DFT results

With DFT-LDA, we obtain for TaLi2SbO6 (R-3) an electron effective mass m* of 0.64 m₀.
Calculations on Cu3Li3PAs (P3m1) (-1% uniaxial strain along [1-100]) with RPBE yield an average DOS within approximately ±0.2 eV of the Fermi level of 0.061 states/eV per atom.
Calculations on ordered W0.75Mo0.25Se2 (P-6m2) with rev-vdW-DF2 yield a density ρ of 8.600 g/cc, a mean nearest-neighbour distance of 2.544 Å, a lattice constant a of 3.302 Å, a c-axis lattice parameter of 26.15 Å and a ⟨dNN⟩ (Se site, 3-fold coordination) of 2.544 Å.
With r2SCAN meta-GGA, we obtain for Na2H3CO4F (P21/m) (-1% biaxial strain in the (010) plane) a volume of 9.5 Å3/atom.
With DFT (PBEsol), we obtain for Ga2Au (Fm-3m) a volume of 18.8 Å3/atom. As measured, it has a volume of 18.57 Å³/atom (diffraction).
With DFT (PBEsol), we obtain for Ga2BaAs2 (P21/c) (-3% biaxial strain in the (010) plane) (remark: doubtful: the result may have an error that comes from the set-up or the analysis) a hole effective mass (harmonic mean over directions) of 0.500 m₀.
With DFT-LDA, we obtain for GaAl (Cm) an average DOS within approximately ±0.2 eV of the Fermi level of 0.385 states/eV per atom.
With rigid-ion Morse (force field), we obtain for TiSiO4 (C2221) a volume of 18.9 Å3/atom.